Computed values

Experimentally, NbI5 (phase not stated) has a formation enthalpy of -268.6 kJ/mol (298 K). optB86b-vdW gives NbI$_{5}$ (niobium(V) iodide) (P6$_{3}$/mmc) an energy of formation of -0.3 eV per atom.
DFT-r2SCAN gives GaRuO4 (I41md) a density of 6.30 g/cm³, an energy above competing phases of 4 meV/atom and a cohesive energy of 4.88 eV/atom.
r2SCAN+rVV10 predicts that K$_{5}$Pb$_{3}$As$_{3}$ (Pnma) has an energy of formation of -0.5 eV per atom.
DFT-r2SCAN gives Rb$_{2}$Hg$_{3}$F$_{9}$ (P$\bar{3}$m1) a density of 5.94 g/cm³, a cohesive energy of 2.71 eV/atom and a states at Fermi level of 0.267 per eV per atom.
r2SCAN+U predicts that K$_{4}$MgCr$_{2}$F$_{11}$ (P4/mmm) (remark: the magnetic order is undecided) has a largest atomic moment of 2.87 μB, a magnetisation of 0.31 T and a lead of parallel spins over the best other order of 0.0 meV per magnetic atom.
r2SCAN+U predicts that Ag$_{3}$Mn$_{2}$F$_{7}$ (Cm) has a volume of 14 Å³ per atom.
As measured, NpRh3 (Pm-3m) has a volume of 16.41 Å³/atom (diffraction). DFT-PBE predicts that NpRh3 (Pm-3m) has a volume of 16 Å³ per atom.
DFT-r2SCAN predicts that GdAuAl (P$\bar{6}$2m) has a density of 9.97 g/cm³, an energy above competing phases of -34 meV/atom, a cohesive energy of 4.50 eV/atom and a states at Fermi level of 0.40 per eV per atom.
Experimentally, KMnBi (P4/nmm) has an ordered moment of 4.5 μB (for Mn, give or take 0.1, at 8.5 K, by neutron diffraction, on a powder). DFT-PBE gives KMnBi (P4/nmm) a largest atomic moment of 4.04 μB, a magnetisation of 0.00 T and a lead of parallel spins over the best other order of -301 meV per magnetic atom.
r2SCAN+rVV10 gives CoO(OH)·H$_{2}$O (P1) (no spin) a calculated least direct gap of 2.15 eV.
When SrSi2 (P4332) is measured, the volume is 23.26 Å³/atom (diffraction). DFT-r2SCAN gives SrSi$_{2}$ (strontium disilicide) (Pmmn) a volume of 23 Å³ per atom.
DFT-r2SCAN gives K$_{4}$RuO$_{4}$ (I4/m) an energy of formation of -1.4 eV per atom.
DFT-PBE predicts that LaInS$_{3}$ (Pnma) has a net moment of 0.0 μB per atom.
DFT-PBE predicts that TbZr$_{3}$NbGa$_{3}$ (C2/m) has a bulk modulus of 102 GPa.
DFT-HSE06 gives Co2OCl2 (P-3m1) a calculated least direct gap of 3.86 eV.
In experiments on CaAl2S4 (Fddd), the optical gap is 4.83 eV (at 13 K, by optical absorption, on a single crystal). HSEsol gives CaAl$_{2}$S$_{4}$ (calcium thioaluminate) (I$\bar{4}$) a calculated least direct gap of 5.06 eV, a density of 2.36 g/cm³ and an energy above competing phases of 56 meV/atom.
DFT-r2SCAN gives LiAgSnF$_{6}$ (Pc) an energy of formation of -2.5 eV per atom.
As measured, Sr2Cu3O4Cl2 (I4/mmm) has an ordered moment of 0.8 μB (single crystal, for Cu, 10 K, neutron diffraction). DFT-r2SCAN gives Sr$_{2}$Cu$_{3}$O$_{4}$Cl$_{2}$ (I4/mmm) (remark: the magnetic order is undecided) a largest atomic moment of 0.66 μB and a magnetisation of 0.06 T.
DFT-HSE06 predicts that NaLaTc2O6 (R32) has a calculated least direct gap of 2.70 eV and a density of 6.36 g/cm³.
DFT-PBE gives Zn2VO4 (Imma) an energy of formation of -1.8 eV per atom.
DFT-r2SCAN gives U$_{9}$C$_{3}$P$_{2}$S$_{4}$ (P$\bar{3}$m1) (remark: the magnetic order is undecided) a largest atomic moment of 2.23 μB, a magnetisation of 0.41 T, a size of the spin polarisation at Fermi level of 18 % and a lead of parallel spins over the best other order of -6 meV per magnetic atom.
DFT-r2SCAN gives Mn$_{3}$B$_{10}$ (C2/m) a density of 4.72 g/cm³, an energy above competing phases of 30 meV/atom, a cohesive energy of 5.74 eV/atom and a states at Fermi level of 0.09 per eV per atom.
r2SCAN+rVV10 gives MgMn$_{2}$Ga$_{2}$Si (P4mm) a net moment of 0.0 μB per atom.
DFT-r2SCAN gives LiRhTiO$_{4}$ (Pm) a volume of 10 Å³ per atom.